DFT results

* Ba5Sr4Ca4 (Cm): r²SCAN magnetisation 0.013 T, spin polarisation at Fermi level 4 %
* ordered MnFeNiGa0.5Al0.5 (P-4m2, #115): r²SCAN magnetisation 0.78 T, spin polarisation at Fermi level 34 %
* GaGe2La6 (Immm, #71): r²SCAN magnetisation 0.024 T, spin polarisation at Fermi level 5 %
* AgF8Hg2Sr (I-4m2, #119): r²SCAN magnetisation 0.067 T
* CoNi (Cm, #8): r²SCAN magnetisation 1.42 T, spin polarisation at Fermi level -68 %; vs experiment: CoNi (alloy, Fm-3m): saturation moment per atom 1.235 μB (magnetic induction)
* Ba3Cu2O9Ru (P-3m1, #164): r²SCAN magnetisation 0.11 T, spin polarisation at Fermi level 86 %
* Fe5O22P6 (P21, #4): r²SCAN+U magnetisation 0.11 T
* Y3GaSn2 (Pnma): r²SCAN magnetisation 0.026 T, spin polarisation at Fermi level 9 %
* Cr5V3 (P4/mmm, #123): r²SCAN magnetisation 0.076 T, spin polarisation at Fermi level -22 %
* HfK2PuSe4 (P2/m, #10): r²SCAN+rVV10 magnetisation 0.31 T, spin polarisation at Fermi level 67 %
* Cl6CsTl2U (R3, #146): r²SCAN+U magnetisation 0.092 T
* Co9Nb2V (P4/mmm, #123): r²SCAN magnetisation 0.46 T, spin polarisation at Fermi level -89 %
* GdPd (Cmcm): r²SCAN magnetisation 1.89 T, spin polarisation at Fermi level 2 %; vs experiment: saturation magnetisation 2.02 T (CrB type, polycrystal, 3.95 K, vibrating sample magnetometer)
* Ca6GeSi2 (Immm): r²SCAN magnetisation 0.084 T, spin polarisation at Fermi level -58 %
* PbFeIn2O6 (R3): r²SCAN+U magnetisation 0.37 T, spin polarisation at Fermi level -77 %
* Ba4PtSn (C2/c): r²SCAN magnetisation 0.018 T, spin polarisation at Fermi level -23 %
* BaPdAsO6 (P312): r²SCAN magnetisation 0.090 T, spin polarisation at Fermi level -94 %
* GeRuSiY2 (C2/m, #12): r²SCAN magnetisation 0.023 T, spin polarisation at Fermi level 39 %
* Ba2CuF14Sb2Zn (C2/c, #15): r²SCAN magnetisation 0.038 T
* NaAgMnI4 (I-4): r²SCAN+U+rVV10 magnetisation 0.22 T
* Mn2O12RuSr6 (C2/m, #12): r²SCAN+U magnetisation 0.17 T, spin polarisation at Fermi level 100 %
* CrI8K3Rb3 (C2/m, #12): r²SCAN+U+rVV10 magnetisation 0.067 T
* Al2La3NiO9 (P-3m1, #164): r²SCAN+U magnetisation 0.070 T, spin polarisation at Fermi level 100 %
* Mg2MoNi9 (R3m, #160): r²SCAN magnetisation 0.13 T, spin polarisation at Fermi level -73 %